First-principles data

crystal; space group; theory; cell volume per atom [Å³ per atom]; observed
Cd2SnO4; Pbam; PET-MAD-S 1.6+D3(BJ) (machine-learned potential); 13; volume = 12.51 Å³/atom (diffraction)